{"formula": "tetragonal zirconium dioxide", "case": "uniaxial [001] strain of +0.5%", "xc": "LAK", "calculated minimum direct energy gap [eV]": 4.830, "lab value": "ZrO2 (tetragonal, P42/nmc): smallest direct gap = 5.87 eV (film, nanostructure, 5 nm layers in Al2O3 nanolaminate, Al2O3 absorption subtracted, optical transmission and reflection)"}
{"formula": "hexagonal ThAu2", "sg": "P6/mmm", "case": "1.5 GPa", "xc": "AM05", "calculated E_gap [eV]": 0.00}
{"formula": "orthorhombic AgTaNbMo3", "sg": "Cmm2", "xc": "PET-OMat-S (machine-learned potential)", "volume per atom [Å3/atom]": 16.8}
{"formula": "SrFeCO2", "sg": "P4/mmm", "case": "+2.4% biaxial strain in the (100) plane", "xc": "DFT (LDA)", "near-Fermi-level density of states (DOS, window half-width ≈ 0.2 eV) [states/eV per atom]": 0.445, "spin polarisation near the Fermi level [%]": -13.21, "largest local magnetic moment (spin contribution) [Bohr magnetons]": 1.919, "strain energy Es [meV per atom]": 10.95, "direction-averaged in-plane stress σip (positive for tension) [GPa]": 5.665}
{"formula": "monoclinic Al2GaP3", "sg": "Cm", "xc": "rSCAN", "remark": "doubtful: it includes the strain energy of another functional's geometry", "heat of formation [eV atom⁻¹]": -0.69}
{"formula": "aluminum arsenide", "case": "(001) plane strained biaxially by +1%", "xc": "GFN1-xTB (tight binding)", "remark": "without LO-TO splitting", "ω_max(Γ) [cm^-1]": 333, "lab value": "unstrained AlAs (zinc blende, F-43m): highest zone-centre phonon = 363 cm⁻¹ (Raman)"}
{"formula": "wurtzite zinc telluride", "xc": "DFT (PBEsol)", "lowest zone-center optical phonon frequency (negative if imaginary) [cm^-1]": 44.39}
{"formula": "L12 Pt3Zn", "sg": "Pm-3m", "xc": "DFT (r2SCAN)", "near-Fermi-level density of states (DOS, window half-width ≈ 0.2 eV) [states/eV per atom]": 0.829, "average vF [10⁵ m/s]": 4.658}